Calculations on rhombohedral TlLi₂BiCl₆ (R3̄, no. 148) with hybrid DFT (HSE06) yield a cell volume per atom of 29.7 Å³/atom.

With optPBE-vdW, we obtain for orthorhombic ordered SrSn₀.₇₅Si₀.₂₅ (Pmm2, no. 25) a cell volume per atom of 33.5 Å³/atom.

With DFT (LDA), we obtain for Pb3HgSe4 (P4/mmm) a cell volume per atom of 26.4 Å³/atom.

With r2SCAN+D3(BJ)-ATM, we obtain for triclinic C₁₂H₁₀Cl₂HgN₂O₄ (P1̄, no. 2) (at p = 1.5 GPa) a cell volume per atom of 10.3 Å³/atom. In the lab, C12H10Cl2HgN2O4 (P-1) at ambient pressure shows a volume of 11.63 Å³/atom (298 K, diffraction).

With PET-OMat-S+D3(BJ) (machine-learned potential), we obtain for triclinic CdAuF₅ (P1̄, no. 2) ((001) in-plane biaxial strain of -2.25%) a cell volume per atom of 16.2 Å³/atom.

Calculations on ScSb (P63/mmc) with hybrid DFT (HSE06) yield a cell volume per atom of 25.8 Å³/atom. Experimentally, ScSb (Fm-3m) has a volume of 25.14 Å³/atom (diffraction).

Calculations on tetragonal ordered Sr₀.₅Ca₀.₅Se₂ (P4/mmm, no. 123) with SevenNet-l3i5 (machine-learned potential) yield a cell volume per atom of 28.8 Å³/atom.

Calculations on YB6 (Pm-3m) (+3% uniaxial strain along [111]) with mBEEF yield a cell volume per atom of 9.8 Å³/atom.